Q: What does PBEsol give for Ag$_2$Li$_3$F$_5$ (I4/mmm) (at 1.5 GPa)?
A: The unit cell dimension a is 2.916 Å, the cell length c is 23.90 Å, the calculated density is 5.420 g/cm^3, the average distance from each atom to its closest neighbor is 2.029 Å, the smallest first-neighbour distance of silver is 2.328 Å and the longest Ag bond length in the first coordination shell is 2.328 Å.

Q: What does PBEsol give for Ti$_2$CdC$_2$ (P4mm) (at 10 GPa)?
A: The unit cell dimension a is 3.892 Å, the cell length c is 4.847 Å, the calculated density is 5.251 g/cm^3, the average distance from each atom to its closest neighbor is 2.056 Å and the average first-shell bond length around the C site is 2.052 Å.

Q: What does PBEsol give for Ca5CdO6 (Cm) (+1.5% uniaxial strain along [100])?
A: The unit cell dimension a is 11.84 Å, the lattice parameter b is 3.902 Å, the cell length c is 8.302 Å, the calculated density is 3.542 g/cm^3, the average distance from each atom to its closest neighbor is 2.263 Å and the smallest first-neighbour distance of calcium is 2.260 Å.

Task: estimate the PBEsol result for hexagonal diamond (carbon) (-2% biaxial strain in the (0001) plane).
Answer: unit cell dimension a 2.448 Å, cell length c 4.162 Å, calculated density 3.693 g/cm^3, average distance from each atom to its closest neighbor 1.508 Å, smallest first-neighbour distance of carbon 1.508 Å and longest C bond length in the first coordination shell 1.555 Å
As measured, unstrained C (P63/mmc) has a = 2.518, c = 4.178 Å (polycrystal, XRD). As measured, unstrained C (graphite, P63/mmc) has a density of 2.26 g/cm³ (298 K).

Task: estimate the PBE+D3(BJ) result for trigonal tellurium (P3$_1$21) (+0.8% biaxial strain in the (0001) plane).
Answer: unit cell dimension a 4.344 Å, cell length c 5.938 Å, calculated density 6.549 g/cm^3, average distance from each atom to its closest neighbor 2.913 Å, smallest first-neighbour distance of tellurium 2.913 Å and longest Te bond length in the first coordination shell 2.913 Å
As measured, unstrained Te (A8, P3121) has a = 4.45 Å (293 K). As measured, unstrained Te (trigonal, P3121) has a density of 6.2 g/cm³.

Q: What does rev-vdW-DF2 give for Hg$_3$In$_2$S$_6$ (P3m1) (+1% uniaxial strain along [11-20])?
A: The unit cell dimension a is 4.114 Å, the cell length c is 18.93 Å, the calculated density is 6.084 g/cm^3, the average distance from each atom to its closest neighbor is 2.544 Å, the smallest first-neighbour distance of sulfur is 2.487 Å and the longest S bond length in the first coordination shell is 2.748 Å.

Q: What does rVV10 give for Mn$_2$PBr (P3m1)?
A: The unit cell dimension a is 3.929 Å, the cell length c is 6.691 Å, the calculated density is 4.098 g/cm^3 and the average distance from each atom to its closest neighbor is 2.381 Å.

Task: estimate the PBE result for MgMn6Ga3As3 (P-6m2).
Answer: unit cell dimension a 5.131 Å, cell length c 8.298 Å, calculated density 6.914 g/cm^3, average distance from each atom to its closest neighbor 2.566 Å, smallest first-neighbour distance of manganese 2.530 Å and longest Mn bond length in the first coordination shell 2.643 Å